Simulation summary

We ran DFT (PBEsol) on InGaW₃O₁₂ in P2₁3, #198 and found that its average volume per atom is 18.3 Å3/atom.
When NbTe₂ in P6₃/mmc, #194 is calculated with r2SCAN+rVV10, the average volume per atom is 27.8 Å3/atom. In experiments on NbTe2 (C2/m), the volume is 26.20 Å³/atom (diffraction).
When Rh₄Zr₃Te₄ in P4̄3m, #215 is calculated with r2SCAN meta-GGA, the average volume per atom is 22.6 Å3/atom.
We ran r2SCANh on La₈PdTa₆MoO₃₂ in P1, #1 and found that its average volume per atom is 13.5 Å3/atom.
We ran r2SCAN meta-GGA on A-type Nd₂O₃ (non-spin-polarized) and found that its average volume per atom is 15.5 Å3/atom. In experiments on Nd2O3 (P321), the volume is 15.35 Å³/atom (diffraction).
When LiTi₂CO₂ in Cmc2₁, #36 (non-spin-polarized) is calculated with r2SCAN meta-GGA, the average volume per atom is 9.6 Å3/atom.
When V36Au12C25 in P31m is calculated with r2SCAN meta-GGA, the average volume per atom is 11.2 Å3/atom.
We ran r2SCAN meta-GGA on Pt₆Ag₉F₂ in P3̄1m, #162 and found that its average volume per atom is 15.9 Å3/atom.
We ran r2SCAN+rVV10 on Mg5Cd3Hf3SnO16 in P1 and found that its average volume per atom is 12.4 Å3/atom.
When Cs₂NaCrF₆ in Fm3̄m, #225 is calculated with r2SCAN+U, the average volume per atom is 16.4 Å3/atom. As measured, Cs2NaCrF6 (R-3m) has a volume of 16.88 Å³/atom (diffraction).
We ran r2SCAN meta-GGA on ErAl₃Ge₃ in R3̄, #148 and found that its average volume per atom is 21.5 Å3/atom.
When InSbSe₃ in P321, #150 is calculated with vdW-DF-cx, the average volume per atom is 27.1 Å3/atom.
When Sc₁₆Hf₁₅WN₃₂ in R3̄m, #166 is calculated with r2SCAN meta-GGA, the average volume per atom is 11.4 Å3/atom.
When Hf3Ti3C2N3 in P1 is calculated with r2SCAN meta-GGA, the average volume per atom is 11.9 Å3/atom.
We ran r2SCAN meta-GGA on Hf18CuB35 in P-6m2 (no spin) and found that its average volume per atom is 10.1 Å3/atom.
When Cr₄C₃N in Pmm2, #25 is calculated with r2SCAN meta-GGA, the average volume per atom is 8.1 Å3/atom.
We ran r2SCAN+rVV10 on Sr₉Bi₂Te₆ in P2₁/c, #14 and found that its average volume per atom is 38.6 Å3/atom.
When Sr₇Zn₅Si₅ in P6̄m2, #187 is calculated with r2SCAN+rVV10, the average volume per atom is 27.4 Å3/atom.
We ran r2SCAN+rVV10 on NaSrBiO₃ in P2₁/c, #14 and found that its average volume per atom is 16.2 Å3/atom.
When Ba₅Al₅Sn in P6̄m2, #187 is calculated with r2SCAN meta-GGA, the average volume per atom is 32.6 Å3/atom.
When Cs2Na2SnSi11As10P2 in Pm is calculated with r2SCAN meta-GGA, the average volume per atom is 28.0 Å3/atom.
When YAsP₄ in P2₁/m, #11 is calculated with r2SCAN meta-GGA, the average volume per atom is 21.1 Å3/atom.
We ran r2SCAN+rVV10 on Sr3B3N4SCl in Cmc21 and found that its average volume per atom is 17.5 Å3/atom.
We ran r2SCAN+rVV10 on Sc₃Nb₂Bi₃ in P6₃/mcm, #193 and found that its average volume per atom is 22.5 Å3/atom.